{"formula": "PbMgSnS3", "sg": "P3m1", "xc": "DFT (PBEsol)", "mass density [g/cc]": 5.517, "average nearest-neighbor distance [Å]": 2.770, "a-axis length [Å]": 3.965, "lattice constant c [Å]": 9.868, "average Mg-site bond length (6 nearest neighbors) [Å]": 2.671}
{"formula": "In3AuO6", "sg": "P-1", "xc": "r2SCAN meta-GGA", "mass density [g/cc]": 8.563, "average nearest-neighbor distance [Å]": 2.070, "a-axis length [Å]": 3.349, "lattice constant b [Å]": 5.414, "lattice constant c [Å]": 6.964, "average distance from In to its 6 nearest neighbors [Å]": 2.217}
{"formula": "Ba2CaB2Se6", "sg": "C2/m", "xc": "HSE06 hybrid DFT", "mass density [g/cc]": 4.396, "average nearest-neighbor distance [Å]": 2.294, "a-axis length [Å]": 12.03, "lattice constant b [Å]": 6.887, "lattice constant c [Å]": 8.420, "angle between the a and c axes of the conventional cell [degrees]": 118.7}
{"formula": "ZrRu2Si", "sg": "Fm-3m", "case": "-1% uniaxial strain parallel to [001]", "xc": "r2SCAN meta-GGA", "mass density [g/cc]": 9.090, "average nearest-neighbor distance [Å]": 2.672, "minimum first-shell coordination distance d_min of Ru [Å]": 2.672, "first-shell Ru bond distance (max.) [Å]": 2.672, "strain averaged over the two transverse directions [%]": 0.251}
{"formula": "SrCa2F6", "sg": "P-31m", "xc": "r2SCAN meta-GGA", "mass density [g/cc]": 3.094, "average nearest-neighbor distance [Å]": 2.276, "a-axis length [Å]": 5.952, "lattice constant c [Å]": 4.928, "average Ca-site bond length (6 nearest neighbors) [Å]": 2.255}
{"formula": "Sr3AsBr3", "sg": "Pm-3m", "xc": "HSE06 hybrid DFT", "mass density [g/cc]": 3.900, "average nearest-neighbor distance [Å]": 3.132, "a-axis length [Å]": 6.265, "average As-site bond length (6 nearest neighbors) [Å]": 3.132}
{"formula": "NbN", "sg": "R3m", "xc": "r2SCAN meta-GGA", "mass density [g/cc]": 8.218, "average nearest-neighbor distance [Å]": 2.208, "a-axis length [Å]": 2.967, "lattice constant c [Å]": 17.01, "average Nb-site bond length (6 nearest neighbors) [Å]": 2.223, "measured": "NbN (hexagonal): density = 8.43 g/cm³"}
{"formula": "Ca3VO4", "sg": "Cmmm", "xc": "HSE06 hybrid DFT", "remark": "not the ground state", "mass density [g/cc]": 3.841, "average nearest-neighbor distance [Å]": 2.303, "a-axis length [Å]": 6.563, "lattice constant b [Å]": 9.322, "lattice constant c [Å]": 3.324, "average distance from Ca to its 6 nearest neighbors [Å]": 2.354}
{"formula": "ordered GaP0.6As0.4", "sg": "I-4m2", "xc": "r2SCAN meta-GGA", "mass density [g/cc]": 4.630, "average nearest-neighbor distance [Å]": 2.386, "a-axis length [Å]": 3.917, "lattice constant c [Å]": 27.66, "average Ga-site bond length (4 nearest neighbors) [Å]": 2.398}
{"formula": "Mg2Pb4Se5Te", "sg": "P3m1", "xc": "r2SCAN meta-GGA", "mass density [g/cc]": 5.519, "average nearest-neighbor distance [Å]": 2.774, "a-axis length [Å]": 4.298, "lattice constant c [Å]": 26.33, "average Pb-site bond length (4 nearest neighbors) [Å]": 3.014}
{"formula": "MgSm2Y", "sg": "P4mm", "xc": "DFT (PBEsol)", "mass density [g/cc]": 5.609, "average nearest-neighbor distance [Å]": 3.351, "a-axis length [Å]": 3.696, "lattice constant c [Å]": 8.971, "average Sm-site bond length (12 nearest neighbors) [Å]": 3.597}
{"formula": "ordered LaSb0.25As0.75", "sg": "Pm-3m", "xc": "DFT (PBEsol)", "mass density [g/cc]": 6.279, "average nearest-neighbor distance [Å]": 3.101, "a-axis length [Å]": 6.202, "average distance from Sb to its 6 nearest neighbors [Å]": 3.101, "average distance from As to its 6 nearest neighbors [Å]": 3.101}
{"formula": "o-P2O5", "xc": "DFT (PBEsol)", "mass density [g/cc]": 2.584, "average nearest-neighbor distance [Å]": 1.512, "a-axis length [Å]": 8.120, "lattice constant b [Å]": 16.45, "lattice constant c [Å]": 5.462, "average O-site bond length (2 nearest neighbors) [Å]": 1.767, "measured": "density = 2.72 g/cm³ (O-form, orthorhombic), a = 8.115, b = 16.314, c = 5.265 Å (diffraction, on the paper's own axes)"}
{"formula": "Ti6NbAlC4", "sg": "P-6m2", "xc": "r2SCAN meta-GGA", "mass density [g/cc]": 4.904, "average nearest-neighbor distance [Å]": 2.241, "a-axis length [Å]": 3.047, "lattice constant c [Å]": 19.16, "average Nb-site bond length (12 nearest neighbors) [Å]": 3.053}
{"formula": "AlGa2PSb2", "sg": "I-4m2", "xc": "r2SCAN meta-GGA", "mass density [g/cc]": 4.696, "average nearest-neighbor distance [Å]": 2.538, "a-axis length [Å]": 4.182, "lattice constant c [Å]": 17.83, "average Sb-site bond length (4 nearest neighbors) [Å]": 2.627}
{"formula": "Sr4Zn", "sg": "Pm-3m", "xc": "r2SCAN meta-GGA", "mass density [g/cc]": 2.754, "average nearest-neighbor distance [Å]": 3.414, "a-axis length [Å]": 6.306, "average Zn-site bond length (6 nearest neighbors) [Å]": 3.153}
{"formula": "Na2YAgI5Br", "sg": "P1", "xc": "DFT (PBEsol)", "mass density [g/cc]": 4.348, "average nearest-neighbor distance [Å]": 2.801, "a-axis length [Å]": 7.678, "lattice constant b [Å]": 7.680, "lattice constant c [Å]": 8.287, "average distance between each I atom and its closest neighbour [Å]": 2.814}
{"formula": "Ni4HgSb", "sg": "C2/m", "xc": "r2SCAN meta-GGA", "mass density [g/cc]": 11.31, "average nearest-neighbor distance [Å]": 2.602, "a-axis length [Å]": 4.567, "lattice constant b [Å]": 7.868, "lattice constant c [Å]": 4.555, "angle between the a and c axes of the conventional cell [degrees]": 90.04}
{"formula": "YMn2Pb2", "sg": "I4/mmm", "xc": "r2SCAN meta-GGA", "remark": "not the ground state", "mass density [g/cc]": 8.412, "average nearest-neighbor distance [Å]": 2.902, "a-axis length [Å]": 4.370, "lattice constant c [Å]": 12.68, "average Pb-site bond length (5 nearest neighbors) [Å]": 2.803}
{"formula": "Zn2Al", "sg": "C2/m", "xc": "r2SCAN meta-GGA", "mass density [g/cc]": 5.807, "average nearest-neighbor distance [Å]": 2.699, "a-axis length [Å]": 9.500, "lattice constant b [Å]": 2.699, "lattice constant c [Å]": 7.790, "angle between the a and c axes of the conventional cell [degrees]": 115.4}
{"formula": "Zn2HgTe3", "sg": "I212121", "xc": "r2SCAN meta-GGA", "mass density [g/cc]": 7.129, "average nearest-neighbor distance [Å]": 2.721, "a-axis length [Å]": 4.448, "lattice constant b [Å]": 7.528, "lattice constant c [Å]": 19.87, "average distance from Zn to its 4 nearest neighbors [Å]": 2.707}
{"formula": "TiCrNiAl", "sg": "F-43m", "case": "-1.2% uniaxial strain parallel to [001]", "xc": "r2SCAN meta-GGA", "mass density [g/cc]": 5.516, "average nearest-neighbor distance [Å]": 2.628, "minimum first-shell coordination distance d_min of Ni [Å]": 2.628, "first-shell Ni bond distance (max.) [Å]": 2.628, "strain averaged over the two transverse directions [%]": 0.480}
{"formula": "GaSiO3", "sg": "P-31m", "xc": "HSE06 hybrid DFT", "mass density [g/cc]": 4.214, "average nearest-neighbor distance [Å]": 1.723, "a-axis length [Å]": 4.845, "lattice constant c [Å]": 5.653, "average Ga-site bond length (6 nearest neighbors) [Å]": 1.973}
{"formula": "Ge", "sg": "Cmcm", "xc": "r2SCAN meta-GGA", "mass density [g/cc]": 4.897, "average nearest-neighbor distance [Å]": 2.442, "a-axis length [Å]": 4.008, "lattice constant b [Å]": 11.17, "lattice constant c [Å]": 13.21, "average Ge-site bond length (4 nearest neighbors) [Å]": 2.462, "measured": "Ge (phase not stated): density = 5.33 g/cm³ (77 K)"}